Computed values

crystal; symmetry; case; method; remark; result; experiment
trigonal Ga₂AlAsSb₂; P3m1; under biaxial strain of +1.5% in the (0001) plane; SevenNet-l3i5 (machine-learned potential); -; lowest optical phonon at the zone centre (negative if imaginary) 42.74 cm⁻¹; -
trigonal Al₈Se₇S; P3m1; -; HSE06@PBE; -; computed band gap 1.86 eV; -
Ni2CuAl2; P3m1; -; MACE-MPA-0 (machine-learned potential); -; "elastic constant C44 49.40 GPa; Poisson's ratio (Hill average) 0.305; longitudinal speed of sound in a polycrystal 5.857 km/s; transverse speed of sound in a polycrystal 3.102 km/s; elastic Debye temperature 432.8 K"; -
trigonal Nb₃ReS₄Se₄; P3m1; under biaxial strain of +2% in the (0001) plane; r2SCAN+D3(BJ); -; strain normal to the (0001) plane -0.570 %; -
trigonal MnPtCu; P3m1; -; PET-OMat-S (machine-learned potential); not the ground state; "shear modulus (Hill average) 51.23 GPa; Young's modulus (Hill average) 136.1 GPa; elastic constant C11 205.9 GPa; elastic constant C12 71.27 GPa; elastic constant C13 101.7 GPa; elastic constant C33 235.9 GPa"; -
trigonal HfZrTiN₃; P3m1; under biaxial strain of +1.2% in the (0001) plane; optB88-vdW; -; density of states within about 0.2 eV of the Fermi level 0.363 states/eV per atom; -
cubic Be₁₅V₆Cu₈; Fm3̄m; -; GGA-PBE; -; largest spin moment on one atom 0.000 μB; -
rhombohedral Na₆PBi; R3̄m; -; GGA-PBEsol; -; "lattice constant a 5.157 Å; lattice constant c 25.19 Å; density 3.244 g/cm³; mean distance to the nearest neighbour 3.020 Å; shortest distance from Na to its first shell of neighbours 2.884 Å; longest distance from Na to its first shell of neighbours 3.765 Å"; -
Ti4CN3; C2/m; -; GGA-PBE; -; "shortest distance from Ti to its first shell of neighbours 2.116 Å; longest distance from Ti to its first shell of neighbours 2.152 Å"; -
R8 Si; R-3; +1% biaxial strain in the (0001) plane; SCC-DFTB (tight binding); without LO-TO splitting; top optical phonon 476 cm-1; unstrained Si (Fd-3m): highest zone-centre phonon = 520 cm⁻¹ (Raman scattering)
YZnPO; R-3m; +0.8% biaxial strain in the (10-10) plane; GGA-PBEsol; -; "lattice constant a 3.841 Å; lattice constant c 30.23 Å; density 5.158 g/cm³; mean distance to the nearest neighbour 2.299 Å; shortest distance from Y to its first shell of neighbours 2.246 Å; longest distance from Y to its first shell of neighbours 2.297 Å"; unstrained YZnPO (R-3m): a = 3.883 Å
orthorhombic HgBe₃S₂Se₂; Pmm2; under biaxial strain of -2% in the (010) plane; PBEsol+D3(BJ); -; mean electron mass 0.23 m_e; -